Computed values

Formula & Space group & System & Method & Remark & Theoretical smallest valence-to-conduction band gap at the same k-point [eV] & measured \\
\hline
PbO & Imm2 & under biaxial strain of -0.8% in the (001) plane & HSE06 hybrid DFT & - & 2.465 & unstrained PbO (P4/nmm): smallest direct gap 2.84 eV (300 K, optical absorption) \\
CsRb2At3 & P-3m1 & +0.5% biaxial strain in the (0001) plane & HSE06 hybrid DFT & - & 3.914 & - \\
K4OI2 & I4/mmm & - & r²SCAN0 & - & 3.534 & - \\
chalcopyrite BeSiAs$_2$ & - & - & r2SCAN meta-GGA & - & 1.343 & - \\
LiScNiSn & F$\bar{4}$3m & - & DD-RSH-CAM & - & 0.890 & - \\
KInO$_2$ & P6$_3$/mmc & - & HSE06 hybrid DFT & - & 3.786 & - \\
Li2Zn2AsP & Cm & +2.4% uniaxial strain along [100] & r²SCANh & - & 1.869 & - \\
NaAgPtBr$_6$ & P312 & - & optB88-vdW & - & 0.717 & - \\
SrPb$_3$Se$_4$ & Cmmm & - & DFT-LDA & - & 0.479 & - \\
PbGe$_8$Si$_3$ & P3m1 & +0.75% shear deformation between [1$\bar{1}$00] and [11$\bar{2}$0] & HSE06 hybrid DFT & - & 0.178 & - \\
Sn$_2$HfSiO$_6$ & R3 & under biaxial strain of -3% in the (0001) plane & HSE06 hybrid DFT & - & 4.145 & - \\
Ge5S2Se3 & I4/mmm & - & CAM-B3LYP+SOC & doubtful: this method may have relaxed the cell to another structure than the given one & 2.995 & - \\
h-BN & P63/mmc & - & HSE06 hybrid DFT & - & 6.016 & BN (hexagonal (layered), P63/mmc): smallest direct gap 6.42 eV (film, 300 K, photocurrent excitation spectroscopy) \\
H$_2$HgNCl & Pmma & -0.5% [010] uniaxial strain & GW (G₀W₀@HSE06) & - & 5.252 & - \\
MgZnSe$_2$ & P$\bar{4}$m2 & 2 GPa & LC-ωPBE & - & 7.675 & - \\
NaAl$_2$S$_3$I & Cm & - & RS-DDH & - & 4.371 & - \\
Ge$_2$O$_3$ & P2$_1$/c & - & GGA-PBEsol & - & 1.984 & - \\
HfZrPtSe$_6$ & P3m1 & +3.38% shear deformation between [11$\bar{2}$0] and [1$\bar{1}$00] & HSE06+D3(BJ) & doubtful: the gap is so narrow that the bands may be crossed or inverted & 0.985 & - \\
RbScZnBr$_6$ & P312 & - & DFT-LDA & - & 2.736 & - \\
thortveitite-type Sc$_2$Ge$_2$O$_7$ & - & under biaxial strain of +1.5% in the (100) plane & AM05 & - & 4.391 & - \\
In$_2$Br$_4$ICl & Cm & - & DD-r²SCANH & - & 4.614 & - \\
Li$_2$CaOS & P4/mmm & - & LDA (VWN) & - & 2.860 & - \\
orthorhombic perovskite LaScO$_3$ & - & -1.2% [010] uniaxial strain & DFT-LDA & - & 4.005 & unstrained LaScO3 (Pnma): band gap 6.0 eV (onset of optical conductivity) \\
HgZnS$_2$ & P3m1 & - & HSE06 hybrid DFT & - & 1.252 & - \\